According to PBEsol, the ScCu2PS2 (100) surface (I4/mmm) (3.7 Å thick film) has a mean nearest-neighbor separation of 2.267 angstrom, a slab thickness between the outermost nuclei of 3.921 angstrom and a minimum atomic pair distance r_min of 2.155 angstrom. At the r2SCAN level, InGa2Al2As5 (Cm) shows a computed electronic band gap of 1.01 eV. At the LAK level, a (101)-oriented surface of bismuth oxyselenide (Bi2O2Se) (I4/mmm) (3.7 Å thick film) shows an ionisation energy of 5.28 eV. In experiments on Bi2O2Se (I4/mmm), the ionisation energy is 5.1 eV (n-type, valence band level). According to PET-MAD-S 1.6 (machine-learned potential), TiTaSi4 (P2/c) has a cell volume per atom of 14.1 Å3/atom. According to RPBE, the alpha-ditantalum carbide (10-10) surface (13.4 Å thick film) (remark: doubtful: it includes the strain energy of another functional's geometry) has a surface formation energy of 3.42 J/m2. At the PBEsol level, Cs2SnCl2I4 (I4/mmm) (remark: doubtful) shows a hole effective mass (harmonic mean over directions) of 0.703 m0. According to vdW-DF-C09, the (0001) surface of hcp Ni (P63/mmc) (12.1 Å film) has a net spin moment of 0.63 Bohr magnetons per atom. At the AM05 level, substitutional bismuth on the niobium site (next to 2 C and 4 N) in Nb2WCN2 (Amm2) (sublattice concentration 1/10) (remark: doubtful: it includes the strain energy of another functional's geometry) shows a ΔE_sub of 6.46 eV. According to PBEsol, the K2NiF4-type barium orthoplumbate (001) surface (19.9 Å thick film) has an EA of 2.71 eV. At the PBE+D3(BJ) level, Hf3ZrSe8 (P-3m1) shows an enthalpy of formation of -1.34 eV per atom. At the HSE06 level, the neutral tellurium vacancy (next to 2 Bi and 1 Sb) in a sheet of BiSbSeTe2 (simulation box of 20 atoms) (remark: doubtful) shows an ionisation energy of 4.95 eV. At the PBE+D3(BJ) level, trigonal Se (P3221) shows a computed electronic band gap of 0.42 eV. In the lab, it shows a band gap of 1.8 eV (hexagonal selenium, quoted experimental value). At the HSE06 level, the neutral oxygen vacancy (next to 1 Zr) in lead zirconate titanate 50/50 (Pb2ZrTiO6) (P4mm) (simulation box of 30 atoms) shows a computed largest spacing between adjacent energy levels near the Fermi level of 1.667 eV and a computed electronic gap between occupied and empty levels of 1.590 eV. According to HSE06@PBE, the (11-20) surface of MgZnSe2 (R3m) (4.0 Å film) has an ionisation energy of 6.74 eV. According to PBE, Hf3Zr2N5 (C2/m) has an electronic DOS in a window of about ±0.4 eV centered on the Fermi energy of 0.307 states/eV per atom. According to HSEsol, the GeSi5 (100) surface (Imm2) (H-passivated thin film, t = 7.8 Å) has a computed electronic band gap of 1.84 eV. According to PBE+D3(BJ), TaAsBr (R3m) has an enthalpy of formation of -0.39 eV per atom. At the PBEsol level, a (100)-oriented surface of sodium nitrite (NaNO2) (Imm2) (5.3 Å thick film) shows a surface formation energy of 0.21 J/m2. At the PBE level, the neutral aluminum vacancy (next to 3 Ru) in RuNiAl6 (P-6m2) (simulation box of 32 atoms) shows an electronic DOS in a window of about ±0.4 eV centered on the Fermi energy of 0.298 states/eV per atom. At the HSE06@PBE level, hafnium oxysulfide (HfOS) (P2_13) shows a computed largest spacing between adjacent energy levels near the Fermi level of 4.065 eV and a computed electronic gap between occupied and empty levels of 4.065 eV. According to PET-OMat-S (machine-learned potential), Cd6ZnHgSe8 (P1) has a bulk modulus of 46 GPa. At the PBEsol level, neutral scandium on the tantalum site (site 2 of 2) in LuScTa2O8 (P2) (24-atom simulation cell, with respect to the elemental phases) shows a formation energy E_f of 4.31 eV. According to PBE, substitutional gallium on the aluminum site (site 2 of 3) in D023 zirconium trialuminide (I4/mmm) (4.17% Ga doping) has an electronic DOS in a window of about ±0.4 eV centered on the Fermi energy of 0.267 states/eV per atom. At the PBEsol level, substitutional sulfur on the nitrogen site (site 6 of 6) in In5AlN6 (P3m1) (sublattice concentration 1/18) shows a computed electronic gap between occupied and empty levels of 0.000 eV.